Calculated properties

| crystal | case | method | computed VBM–CBM gap [eV] | expt. |
|---|---|---|---|---|
| beta-tellurium trioxide | biaxial ε_∥ = +2.4%, (0001) plane | DFT-HSE06 | 2.76 | unstrained TeO3 (R-3c): optical gap 3.1 eV (at an unstated temperature, by diffuse reflectance) |